DFT results

PET-OMat-S (machine-learned potential) run on OsSi in P213, cubic, using the FeSi cell parameters (remark: without LO-TO splitting) finished: highest zone-center phonon = 564 cm⁻¹
GGA-PBEsol run on laurite (RuS2) (remark: without LO-TO splitting) finished: highest zone-center phonon = 439 cm⁻¹
GGA-PBEsol run on SiGeAs2O in P21, monoclinic finished: volume = 20.3 Å³ per atom
DFT-LDA run on HfZrS4, 2D sheet, biaxial in-plane strain ε = -1% finished: hole mass (harmonic mean over directions) = 0.224 m_e
GGA-PBEsol run on YAlO3 in R3m, rhombohedral finished: volume = 11.7 Å³ per atom; vs experiment: YAlO3 (P63/mmc): volume 12.34 Å³/atom (diffraction)
PET-OMat-S (machine-learned potential) run on PtCoSi4 in R-3m, rhombohedral finished: lowest optical phonon at the zone centre (negative if imaginary) = 81.60 cm⁻¹
GGA-PBEsol run on Ge2PBr, 2D sheet, biaxial in-plane strain ε = +2% finished: hole mass (harmonic mean over directions) = 0.282 m_e, energy relative to the unstrained cell = 4.356 meV/atom, mean in-plane stress, positive in tension = 1.666 N/m
PET-OMAD-S (machine-learned potential) run on HfZrTi2NbN5 in Imm2, orthorhombic, +2% axial strain in the [010] direction finished: energy relative to the unstrained cell = 6.548 meV/atom, uniaxial stress, positive in tension = 9.482 GPa
PBE+D3(BJ) run on WMoSe2Te2 in P3m1, trigonal finished: formation energy = -0.37 eV per atom
GGA-PBE run on ZrWTaC3 in P3m1, trigonal finished: density of states within about 0.2 eV of the Fermi level = 0.341 states/eV per atom
r²SCAN run on Hf3Si3N8 in Imm2, orthorhombic, at a pressure of 16 GPa (remark: doubtful) finished: hole mass (harmonic mean over directions) = 2.504 m_e
PET-OMat-S (machine-learned potential) run on Al3Ga3P2As4 in Cm, monoclinic finished: formation energy = -0.44 eV per atom
GGA-PBEsol run on SiO2 in C2221, orthorhombic finished: volume = 15.4 Å³ per atom; vs experiment: volume 15.08 Å³/atom (diffraction)
GGA-PBE run on NiV2S4 in C2/m, monoclinic finished: density of states within about 0.2 eV of the Fermi level = 0.784 states/eV per atom
PET-MAD-S 1.6+D3(BJ) (machine-learned potential) run on Na3H6TaO7 in R3, rhombohedral, biaxially strained by +1.6% in the (0001) plane finished: energy relative to the unstrained cell = 1.241 meV/atom, mean in-plane stress, positive in tension = 1.280 GPa
rVV10 run on FeOCl in P2/c (remark: doubtful: the gap is so narrow that the bands may be crossed or inverted) finished: calculated band gap = 0.14 eV; vs experiment: FeOCl (Pmmn): band gap 1.9 eV
GGA-PBEsol run on BaCoF4 in Cmc21, orthorhombic, biaxially strained by +0.5% in the (001) plane finished: volume = 14.6 Å³ per atom; vs experiment: unstrained BaCoF4 (Cmc21): volume 15.11 Å³/atom (296 K, diffraction)
r²SCAN run on GaAl in Cm, +4.5% shear strain between [001] and [010] finished: density of states within about 0.2 eV of the Fermi level = 0.363 states/eV per atom
DFT-LDA run on PbAs2Se2Te2 in R-3m finished: formation energy = -0.19 eV per atom
SevenNet-0 (machine-learned potential) run on Ni2GeSi in P21/m, monoclinic, biaxially strained by +1% in the (001) plane finished: volume = 12.9 Å³ per atom
GGA-PBEsol run on TiPdSi2 in Pmn21, orthorhombic, uniaxial strain ∥ [001]: +1%, transverse dimensions constant finished: calculated band gap = 0.00 eV
GGA-PBEsol run on PbSnO3 in P4mm, tetragonal finished: volume = 13.7 Å³ per atom; vs experiment: PbSnO3 (Fd-3m): volume 15.39 Å³/atom (diffraction)
GGA-PBEsol run on W4GaAlC2 in P-6m2, hexagonal, using the Cr4GaAlC2 cell parameters finished: mean distance to the nearest neighbour = 2.153 Å, mean distance from the W site to its 3 nearest neighbours = 2.033 Å
SevenNet-l3i5+D3(BJ) (machine-learned potential) run on Hf3S4Se2 in P-3m1, trigonal, under +1.5% shear between [0001] and [1-100] finished: energy relative to the unstrained cell = 0.246 meV/atom, shear stress = 0.233 GPa
GGA-PBEsol run on CoTl3 in P42/mnm finished: formation energy = 0.22 eV per atom
PET-MAD-S 1.6 (machine-learned potential) run on CaPbZr2S6 in Pmm2, orthorhombic finished: volume = 26.0 Å³ per atom
r²SCAN run on Y2ScAlO6 in I4/m, tetragonal, at a pressure of 4 GPa finished: volume = 11.0 Å³ per atom
DFT-LDA run on half-Heusler TaFeSb (remark: without LO-TO splitting) finished: highest zone-center phonon = 286 cm⁻¹
GGA-PBE run on PtNi3GeSi3 in Pm, monoclinic, -3% axial strain in the [001] direction finished: volume = 13.3 Å³ per atom
HSE06@PBE run on SnGe3Si12 in Cm, monoclinic, biaxially strained by +0.8% in the (100) plane (remark: doubtful: the step to a band edge, which was taken from another method's bands, may not hold here) finished: calculated band gap = 0.83 eV
SevenNet-l3i5 (machine-learned potential) run on HgS in P3121 finished: volume = 22.1 Å³ per atom; vs experiment: volume 23.55 Å³/atom (diffraction)
Stillinger-Weber (force field) run on Cd4Se3S in P-43m, cubic, (001) plane strained biaxially by +1%, remaining dimensions unchanged finished: energy relative to the unstrained cell = 2.134 meV/atom, mean in-plane stress, positive in tension = 1.246 GPa